DFT results

Task: estimate the DFT (r2SCAN) result for Zr$_{2}$PdSi$_{2}$ (space group Immm) (remark: without LO-TO splitting).
Answer: highest phonon wavenumber at q = 0 (without LO–TO splitting) 434 1/cm

Task: estimate the HLE16 result for BaSn$_{2}$O$_{3}$ (space group Imma).
Answer: average electron effective mass 0.47 m₀

Q: What does WC give for orthorhombic tridymite (silica) (space group C222$_{1}$) (-2% biaxial strain in the (100) plane)?
A: The computed band gap is 6.09 eV.
Measurements on unstrained SiO2 (quartz, P3121) find a band gap of 9.0 eV (approximate).

Task: estimate the EAM (force field) result for Pt$_{3}$Au$_{2}$Cu (space group P-3m1) (-1.5% uniaxial strain along [1-100], other dimensions held).
Answer: strain energy E$_{s}$ 3.415 meV/atom and uniaxial stress (+ tensile, − compressive) -4.976 GPa

Task: estimate the DFT (r2SCAN) result for Sr4SbTe2Cl (space group I4/mmm).
Answer: hole conductivity effective mass (directional harmonic mean) 0.501 m₀

Q: What does DFT-PBEsol give for TiSiC$_{2}$ (space group P6$_{3}$mc) (at 10 GPa) (remark: without LO-TO splitting)?
A: The highest phonon wavenumber at q = 0 (without LO–TO splitting) is 830 1/cm.

Q: What does DFT (r2SCAN) give for ScZnAlO$_{4}$ (space group R3m)?
A: The cell volume per atom is 10.8 A^3/atom.

Q: What does PET-OMat-S (machine-learned potential) give for ordered CdTe$_{0.75}$Se$_{0.25}$ (space group P-43m)?
A: The isotropic average of the lattice thermal conductivity tensor at 300 K is 4.106 W m-1 K-1 and the isotropic average of the lattice thermal conductivity tensor at 300 K in the absence of isotopic disorder is 4.148 W m-1 K-1.

Q: What does MACE-MPA-0 (machine-learned potential) give for vanadium aluminum carbide MAX phase (-1.5% biaxial strain in the (11-20) plane, other dimensions held)?
A: The strain energy E$_{s}$ is 7.723 meV/atom and the average in-plane stress (tensile positive) is -7.091 GPa.

Q: What does hybrid DFT (HSE06) give for Al$_{4}$NP$_{2}$Sb (space group P-4m2) (remark: without LO-TO splitting)?
A: The highest phonon wavenumber at q = 0 (without LO–TO splitting) is 505 1/cm.

Task: estimate the rVV10 result for PdSe$_{2}$Br$_{2}$Cl$_{4}$ (space group P-1).
Answer: cell volume per atom 28.2 A^3/atom

Task: estimate the hybrid DFT (HSE06) result for Ta$_{3}$PtN (space group Pm-3m).
Answer: cell volume per atom 14.7 A^3/atom

Task: estimate the PET-OMat-S (machine-learned potential) result for In$_{2}$Ga$_{3}$NAs$_{4}$ (space group R3m) (+1% biaxial strain in the (0001) plane).
Answer: cell volume per atom 23.6 A^3/atom

Task: estimate the DFT (r2SCAN) result for Sr3Ga2SnSi (space group Imm2).
Answer: cell volume per atom 29.0 A^3/atom

Task: estimate the r²SCAN+SOC result for LaAgAl$_{6}$ (space group P4/mmm).
Answer: cell volume per atom 20.3 A^3/atom

Q: What does hybrid DFT (HSE06) give for AlSbO4 (space group P3121) (remark: doubtful: it includes the strain energy of another functional's geometry)?
A: The E$_{f}$ is -1.94 eV per atom.

Q: What does hybrid DFT (HSE06) give for titanium(IV) phosphide (space group Pnma)?
A: The computed band gap is 0.00 eV.

Task: estimate the DFT-PBEsol result for ordered Cd$_{0.2}$Zn$_{0.8}$Te (space group P3m1).
Answer: average electron effective mass 0.08 m₀

Task: estimate the PET-OMAD-S (machine-learned potential) result for ZnSnTe2 (space group R-3m).
Answer: incompressibility 50 GPa

Q: What does DFT-PBEsol give for L12 Pt$_{3}$In (space group Pm-3m) (-0.8% biaxial strain in the (111) plane)?
A: The cell volume per atom is 15.8 A^3/atom.
Measurements on unstrained Pt3In (Pm-3m) find a volume of 15.86 Å³/atom (diffraction).

Q: What does DFT-PBEsol give for wolframite-type gallium niobate?
A: The average electron effective mass is 1.05 m₀.

Q: What does DFT (r2SCAN) give for LaLu$_{3}$Te$_{4}$F$_{4}$ (space group Imm2)?
A: The E$_{f}$ is -2.75 eV per atom.

Q: What does HISS give for BaCa2I6 (space group R-3m)?
A: The computed band gap is 4.21 eV.

Task: estimate the hybrid DFT (HSE06) result for MgWRh$_{2}$ (space group P4/mmm) (+4.5% biaxial strain in the (100) plane, other dimensions held).
Answer: computed band gap 0.00 eV